Formula	Space group	System	Theory	Result	experimental value
sulvanite-type Cu₃TaS₄	-	on the lattice of Cu3TaSe4	r2SCAN+rVV10	Poisson's ratio ν_H in the Hill approximation 0.187; polycrystalline P-wave velocity 3.606 km s⁻¹; shear sound speed (polycrystalline) 2.238 km s⁻¹; Debye characteristic temperature from elastic data 261.7 K	-
GaP (gallium phosphide)	-	-	LAK	Poisson's ratio ν_H in the Hill approximation 0.216; empirically estimated Vickers hardness 8.455 GPa; polycrystalline P-wave velocity 6.232 km s⁻¹; shear sound speed (polycrystalline) 3.751 km s⁻¹; Debye characteristic temperature from elastic data 447.6 K	Poisson's ratio 0.31 (single crystal), Knoop hardness 8.24 GPa, longitudinal speed of sound 6.3 km/s, transverse speed of sound 3.75 km/s, Debye temperature 450 K (zincblende, 0 K)
half-Heusler YPdBi	F-43m	-	r2SCAN	Poisson's ratio ν_H in the Hill approximation 0.292; polycrystalline P-wave velocity 3.995 km s⁻¹; shear sound speed (polycrystalline) 2.166 km s⁻¹; Debye characteristic temperature from elastic data 246.3 K	-
rocksalt CuCl	-	-	GFN1-xTB (tight binding)	Poisson's ratio ν_H in the Hill approximation 0.364; polycrystalline P-wave velocity 4.920 km s⁻¹; shear sound speed (polycrystalline) 2.273 km s⁻¹; Debye characteristic temperature from elastic data 298.0 K	CuCl (F-43m): Debye temperature 180.4 K (from elastic constants); CuCl (zincblende, F-43m): Poisson's ratio 0.396 (Hill average from single-crystal stiffnesses, ultrasonic pulse), longitudinal speed of sound 3.512 km/s (Hill average from single-crystal stiffnesses, ultrasonic pulse), transverse speed of sound 1.456 km/s (Hill average from single-crystal stiffnesses, ultrasonic pulse)
beta-GaN	-	-	PBEsol+D3(BJ)	Poisson's ratio ν_H in the Hill approximation 0.272; empirically estimated Vickers hardness 15.99 GPa; polycrystalline P-wave velocity 7.378 km s⁻¹; shear sound speed (polycrystalline) 4.131 km s⁻¹; Debye characteristic temperature from elastic data 611.8 K	Knoop hardness 1830 kgf/mm² (zincblende); GaN (P63mc): Poisson's ratio 0.18 (single crystal, 298 K), transverse speed of sound 4.444 km/s (single crystal, average of measured single-crystal elastic constants); GaN (wurtzite, P63mc): longitudinal speed of sound 8 km/s, Debye temperature 600 K
cubic CaTiO₃ (calcium titanium oxide)	Pm3̄m, cubic	on the lattice of PbTiO3	PBE	Poisson's ratio ν_H in the Hill approximation 0.229; polycrystalline P-wave velocity 8.297 km s⁻¹; shear sound speed (polycrystalline) 4.921 km s⁻¹; Debye characteristic temperature from elastic data 699.1 K	CaTiO3 (perovskite, Pnma): longitudinal speed of sound 8.84 km/s (isotropic aggregate), transverse speed of sound 5.07 km/s (isotropic aggregate); unstrained CaTiO3 (Pnma): Debye temperature 750 K (calorimetric, from low-temperature heat capacity); unstrained CaTiO3 (perovskite, Pnma): Poisson's ratio 0.25
hcp Ni	P6₃/mmc, hexagonal	-	PBE	Poisson's ratio ν_H in the Hill approximation 0.328; polycrystalline P-wave velocity 5.754 km s⁻¹; shear sound speed (polycrystalline) 2.909 km s⁻¹; Debye characteristic temperature from elastic data 437.8 K	Ni (Fm-3m): longitudinal speed of sound 5.63 km/s (polycrystal, 293 K), transverse speed of sound 3 km/s (isotropic), Debye temperature 440 K (calorimetric, low-temperature limit); Ni (fcc, Fm-3m): Poisson's ratio 0.3 (298 K)
rocksalt SrO	Fm3̄m, cubic	-	r2SCAN	Poisson's ratio ν_H in the Hill approximation 0.236; polycrystalline P-wave velocity 5.902 km s⁻¹; shear sound speed (polycrystalline) 3.469 km s⁻¹; Debye characteristic temperature from elastic data 442.9 K	Poisson's ratio 0.235 (isotropic average of measured elastic constants), longitudinal speed of sound 5.77 km/s (rock salt, polycrystal), transverse speed of sound 3.423 km/s (rock salt, single crystal, 298 K, Hill average from single-crystal constants, ultrasonic pulse), Debye temperature 438.5 K (rock salt, 296 K, from elastic constants, Hill average of single-crystal elastic constants, ultrasonic pulse)
cubic Ba₂ZrTiO₆ (barium zirconium titanium oxide)	Fm3̄m, cubic	-	PBE	Poisson's ratio ν_H in the Hill approximation 0.243; polycrystalline P-wave velocity 6.880 km s⁻¹; shear sound speed (polycrystalline) 4.010 km s⁻¹; Debye characteristic temperature from elastic data 549.6 K	-
rocksalt NaF	-	-	optB88-vdW	Poisson's ratio ν_H in the Hill approximation 0.219; polycrystalline P-wave velocity 5.856 km s⁻¹; shear sound speed (polycrystalline) 3.511 km s⁻¹; Debye characteristic temperature from elastic data 496.7 K	Poisson's ratio 0.24, longitudinal speed of sound 5.663 km/s (NaCl structure, polycrystal, derived from elastic constants and density, VRH average), transverse speed of sound 3.33 km/s (cubic, single crystal, 298 K), Debye temperature 492 K (NaCl structure, from elastic constants, near 0 K)
C15 CaPt2	Fd-3m	-	r2SCAN	Poisson's ratio ν_H in the Hill approximation 0.310; polycrystalline P-wave velocity 4.296 km s⁻¹; shear sound speed (polycrystalline) 2.254 km s⁻¹; Debye characteristic temperature from elastic data 282.6 K	-
sphalerite-type CdSe	-	-	PW91	Poisson's ratio ν_H in the Hill approximation 0.361; polycrystalline P-wave velocity 3.554 km s⁻¹; shear sound speed (polycrystalline) 1.656 km s⁻¹; Debye characteristic temperature from elastic data 179.1 K	CdSe (P63mc): Poisson's ratio 0.37, longitudinal speed of sound 3.86 km/s (300 K), transverse speed of sound 1.54 km/s (300 K), Debye temperature 181 K
elpasolite Cs₂NaYF₆	-	-	PBE	Poisson's ratio ν_H in the Hill approximation 0.276; polycrystalline P-wave velocity 3.534 km s⁻¹; shear sound speed (polycrystalline) 1.965 km s⁻¹; Debye characteristic temperature from elastic data 242.4 K	-
Ba2AlTaO6	Fm-3m	-	PBEsol	Poisson's ratio ν_H in the Hill approximation 0.251; polycrystalline P-wave velocity 6.421 km s⁻¹; shear sound speed (polycrystalline) 3.703 km s⁻¹; Debye characteristic temperature from elastic data 527.1 K	-
GeTe	Fm-3m	on the lattice of MnTe	r2SCAN	Poisson's ratio ν_H in the Hill approximation 0.190	unstrained GeTe (R3m): Poisson's ratio 0.27 (resonant ultrasound spectroscopy at room temperature)
body-centered cubic Tl	-	-	PBE	Poisson's ratio ν_H in the Hill approximation 0.401; polycrystalline P-wave velocity 1.766 km s⁻¹; shear sound speed (polycrystalline) 0.718 km s⁻¹; Debye characteristic temperature from elastic data 76.72 K	Tl (P63/mmc): longitudinal speed of sound 1630 m/s (293 K), transverse speed of sound 480 m/s; Tl (hexagonal): Poisson's ratio 0.45 (polycrystal, derived from measured elastic moduli); Tl (hexagonal, P63/mmc): Debye temperature 96 K